Computed values

When CInMnTi (P6₃mc, No. 186) is calculated with DFT (PBEsol), the bulk elastic modulus is 150 GPa.

When CdNi₄Y (F4̄3m, No. 216) (+1% equibiaxial strain in (001)) is calculated with WC, the DOS near EF (about ±0.2 eV) is 0.773 states/eV per atom.

We ran SevenNet-0+D3(BJ) (machine-learned potential) on Al₃As₇Ga₄ (P1, No. 1) (remark: without LO-TO splitting) and found that its maximum zone-center phonon frequency (no LO-TO splitting) is 323 cm⁻¹.

When O₄OsRb₃ (I4/mmm, No. 139) is calculated with MACE-MPA-0 (machine-learned potential), the bulk elastic modulus is 34 GPa.

We ran SevenNet-l3i5 (machine-learned potential) on Au5Al2 (I4/mmm) (at 2.5 GPa) and found that its average volume per atom is 16.8 Å³ per atom.

We ran r2SCAN meta-GGA on CdO₁₀V₄ (Amm2, No. 38) (-0.75% [001] uniaxial strain) and found that its magnetization M is 0.13 μ_B/atom.

We ran HSE06 hybrid DFT on MnFe3Se4 (P-42m) and found that its maximum local spin moment is 4.268 Bohr magnetons.

When Se₃Te₂ (Cc, No. 9) (+1.2% equibiaxial strain in (001)) is calculated with DD-r²SCANH, the computed band gap is 1.42 eV. Measurements on Te0.4Se0.6 (alloy, P3121) find a band gap of 1.25 eV (film, transmittance and reflectance).

When Mg3Zn5S6Se2 (P3m1) is calculated with PET-MAD-S 1.6 (machine-learned potential), the G_VRH is 26.47 GPa, the VRH-averaged elastic modulus E is 69.79 GPa, the single-crystal elastic constant C11 is 102.8 GPa, the single-crystal elastic constant C12 is 48.73 GPa, the single-crystal elastic constant C13 is 38.12 GPa and the single-crystal elastic constant C33 is 120.5 GPa.

We ran PET-MAD-S 1.6 (machine-learned potential) on Al₃MgRh₄ (I4/mmm, No. 139) and found that its average volume per atom is 13.5 Å³ per atom.

We ran PBEsol+DMFT on Mn₃S₂Sn₂ (R3̄m, No. 166) and found that its largest persistent d-electron local moment in the paramagnet is 2.036 Bohr magnetons and its largest instantaneous d-shell moment m_inst is 2.638 Bohr magnetons.

We ran HSE06 hybrid DFT on cubic perovskite TlNiF3 (Pm-3m) (+1% biaxial strain in the (110) plane) and found that its magnetization M is 0.00 μ_B/atom. Experimentally, unstrained TlNiF3 (6H, P63/mmc) has a saturation moment per atom of 0.084 μB (77 K).

When zinc blende CTa is calculated with HSE06 hybrid DFT, the computed band gap is 0.00 eV.

When PtAlO4 (Pmmm) is calculated with DFT (PBEsol), the average volume per atom is 10.0 Å³ per atom.

We ran vdW-DF-cx on MgPb₃S₂SeTe (P1, No. 1) (P = 0.5 GPa) and found that its orientationally averaged effective hole mass (harmonic average) is 0.275 m_0.

We ran DFT (PBEsol) on BrCsF₂ (R3̄m, No. 166) (cell parameters taken from CsClF₂) (remark: doubtful) and found that its orientationally averaged effective hole mass (harmonic average) is 3.127 m_0.

We ran DFT (PBEsol) on Cd₂GeO₄ (I4̄2d, No. 122) and found that its softest optical mode frequency at q = 0 (negative if unstable) is 58.45 cm⁻¹.

We ran r2SCAN meta-GGA on CrFe₃Li₄O₈ (P2/m, No. 10) (-1.6% equibiaxial strain in (001)) and found that its lattice constant a is 5.004 Å, its unit-cell edge length b is 5.777 Å, its cell length c is 5.128 Å, its density ρ is 4.446 g/cc, its mean nearest-neighbour distance is 2.029 Å and its shortest Li–neighbor distance in the first coordination shell is 2.099 Å.

We ran HSE06+D3 on N₉Sb (R3̄, No. 148) (P = 0.5 GPa) and found that its computed minimum direct energy gap is 3.847 eV and its median ħω of optical transitions is 7.092 eV.

We ran GAM on GeSnTe2 (P4/mmm) and found that its computed band gap is 0.00 eV.

When HfZrIr2Co2In2 (P-4m2) (-2.4% biaxial strain in the (001) plane) is calculated with HSE03, the computed band gap is 0.00 eV.

We ran rVV10 on p-chloranil (C₆Cl₄O₂) and found that its orientationally averaged effective hole mass (harmonic average) is 2.213 m_0.

When Sr8CuN4 (R-3m) is calculated with N12, the DOS near EF (about ±0.4 eV) is 0.288 states/eV per atom.

We ran HSE06 hybrid DFT on PbSSrTe (R3m, No. 160) and found that its density ρ is 5.981 g/cc, its mean nearest-neighbour distance is 3.072 Å, its lattice constant a is 4.456 Å, its cell length c is 22.02 Å and its mean distance between the lead site and the 6 closest atoms is 3.158 Å.